r²SCAN+rVV10 predicts that In4 S7 Sn1 in #31 has a V/N of 27.4 Å³ per atom.

In the lab, C7H5Br2O2Re (P21/m) shows a volume of 14.30 Å³/atom (296 K, diffraction). r²SCAN+rVV10 predicts that C7H5Br2O2Re in #11 has a V/N of 13.4 Å³ per atom.

r²SCAN+U predicts that K2 O6 U1 W1 in #139 has a V/N of 14.2 Å³ per atom.

r²SCAN+rVV10 gives C12H14Cl2N2Pd in #2 a V/N of 10.3 Å³ per atom.

r²SCAN gives Au4 Cu1 Si1 in #2 a V/N of 16.8 Å³ per atom.

r²SCAN+rVV10 gives Sr4Pd3Bi8 in P-4m2 a V/N of 29.9 Å³ per atom.

r²SCAN predicts that Zr3Pt2CuAl3 in P-62m has a V/N of 17.4 Å³ per atom.

r²SCAN predicts that BaCaCu2P2 in P-3m1 has a V/N of 20.7 Å³ per atom.

As measured, Bi4 O14 Ta3 (C2/c) has a volume of 14.08 Å³/atom (293 K, diffraction). r²SCAN gives Bi4 O14 Ta3 in #15 a V/N of 14.0 Å³ per atom.

r²SCAN gives Hf3Co2Au3 in P-62m a V/N of 16.9 Å³ per atom.

r²SCAN predicts that Ba1 Pt3 in #166 has a V/N of 24.6 Å³ per atom.

r²SCAN+rVV10 gives K2 S3 U1 in #12 a V/N of 27.3 Å³ per atom.